Benchmark for C12H34Gd2N2O26P4 (P-1)

Volume
- experiment: 9.55 Å³/atom (293 K, diffraction)
- calculated, r2SCAN+rVV10: 9.21 Å³/atom